| Crystal | Symmetry | System | Theory | Remark | Cell volume per atom [Å³/atom] | experiment |
|---|---|---|---|---|---|---|
| rhombohedral Pt2PdSb2 | R-3m, no. 166 | +2% uniaxial deformation along [1-100] | AM05 | - | 19.7 | - |
| hexagonal ZnPdSr | P-6m2, no. 187 | - | PET-OMat-S (machine-learned potential) | - | 24.6 | - |
| rhombohedral HgCaSe2 | R-3m, no. 166 | - | r²SCAN | - | 25.3 | - |
| rhombohedral BiCu2CsCl6 | R-3, no. 148 | - | GGA-PBEsol | - | 32.3 | - |
| tetragonal InRuZr2 | P4/mmm, no. 123 | external pressure of 8 GPa | TM | - | 18.6 | - |
| orthorhombic W4Si3Ge5 | Imm2, no. 44 | external pressure of 5 GPa | PET-OMAD-S (machine-learned potential) | - | 14.0 | - |
| tetragonal Al2BAs3 | I-4m2, no. 119 | -0.75% (001) biaxial strain | SCAN+rVV10 | - | 19.3 | - |
| TaCuAl | P4/nmm | - | optB86b-vdW | - | 15.4 | - |
| rocksalt TiN | Fm-3m, no. 225 | - | r2SCAN-L | - | 9.5 | volume = 9.51 Å³/atom (diffraction) |
| tetragonal In2Ba2O5 | P4/mmm, no. 123 | - | DFT-LDA | - | 15.7 | In2Ba2O5 (Ima2): volume = 16.97 Å³/atom (diffraction) |
| SnPb3SSe3 | R3m | - | MS0 | - | 28.0 | - |
| cubic RuCa4 | Pm-3m, no. 221 | - | vdW-DF3-opt2 | - | 33.3 | - |
| monoclinic PdBaO3 | C2/m, no. 12 | - | r²SCAN | - | 14.9 | - |
| rhombohedral SnBi2PbO6 | R3, no. 146 | - | DFT-LDA | - | 15.5 | - |
| monoclinic Sn2Pb2S3Te | Cm, no. 8 | - | HISS | - | 28.0 | - |
| monoclinic BaSiSe3 | C2/m, no. 12 | - | HSEsol | - | 27.9 | - |
| orthorhombic TiZnO3 | Cmc21, no. 36 | - | MACE-MPA-0 (machine-learned potential) | - | 11.0 | - |
| beta-Mg2Si | - | - | vdW-DF-C09 | - | 21.5 | volume = 21.22 Å³/atom (diffraction) |
| rhombohedral Ga2In2S3Se | R3m, no. 160 | +2% (0001) biaxial strain | rVV10 | - | 26.4 | - |
| tetragonal SiC | P42/mnm, no. 136 | - | non-SCC DFTB (tight binding) | - | 11.2 | SiC (24-layer polytype, R3m): volume = 10.37 Å³/atom (diffraction) |
| tetragonal TlPt2Ti2Sb | I-42d, no. 122 | - | GGA-PBEsol | - | 19.7 | - |
| TaSe2 | R-3m | - | optB88-vdW | - | 23.2 | TaSe2 (P63/mmc): volume = 21.75 Å³/atom (diffraction) |
| monoclinic Sn5HfSe12 | C2, no. 5 | - | HSE | doubtful: it relaxed to a cell whose proportions differ from the given one's by over 8% | 37.4 | - |
| orthorhombic MoNb | Cmmm, no. 65 | - | GGA-PBEsol | - | 16.3 | - |